First-principles data

Task: estimate the revPBE result for Hf2VC3 (P-3m1).
Answer: density of states within about 0.2 eV of the Fermi level 0.380 states/eV per atom

Q: What does r2SCANh give for BaSrHfTiO6 (F-43m) ((001) plane strained biaxially by -2.25%)?
A: The calculated band gap is 3.81 eV.

Task: estimate the GFN1-xTB (tight binding) result for In3GaN3As (Amm2).
Answer: volume 18.1 Å³ per atom

Q: What does MACE-MPA-0 (machine-learned potential) give for Sc3InO6 (R3)?
A: The elastic constant C44 is 76.44 GPa, the Poisson's ratio (Hill average) is 0.298, the longitudinal speed of sound in a polycrystal is 7.548 km/s, the transverse speed of sound in a polycrystal is 4.048 km/s and the elastic Debye temperature is 582.9 K.

Measurements on PdCu (Pm-3m) find a volume of 13.34 Å³/atom (diffraction).
Task: estimate the PW91 result for B2 PdCu (Pm-3m).
Answer: volume 13.7 Å³ per atom

Q: What does HSE06@PBE give for Ga2InP3 (P3m1)?
A: The calculated band gap is 1.76 eV.

Task: estimate the PBEsol result for cubic sodium tetraselenoantimonate (remark: without LO-TO splitting).
Answer: highest zone-center phonon 248 cm⁻¹

Measurements on RbCl (NaCl structure, Fm-3m) find an electronic permittivity of 2.19 (square of refractive index). Measurements on RbCl (NaCl type, Fm-3m) find a refractive index of 1.494 (at 589 nm, 291 K).
Task: estimate the PBEsol result for rubidium chloride (RbCl) (Pm-3m).
Answer: mean electronic relative permittivity 2.752, long-wavelength refractive index (mean over directions) 1.659 and birefringence (extraordinary less ordinary index) 0.000

Task: estimate the PBEsol result for Sc2Au2O3Se3 (C2) (+1% uniaxial deformation along [100]) (remark: doubtful: the gap is so narrow that the bands may be crossed or inverted).
Answer: calculated smallest direct gap 0.455 eV

Q: What does LAK give for Pd6ZnBBi (P-6)?
A: The density of states within about 0.2 eV of the Fermi level is 0.419 states/eV per atom.

Task: estimate the LDA result for Sn4S5Se3 (Cm) ((001) plane strained biaxially by -2%) (remark: doubtful).
Answer: hole mass (harmonic mean over directions) 0.624 m_e

Task: estimate the WC result for PtSTe (F-43m).
Answer: shear modulus (Hill average) 21.36 GPa, Young's modulus (Hill average) 55.91 GPa, elastic constant C11 68.60 GPa, elastic constant C12 38.75 GPa and elastic constant C44 27.16 GPa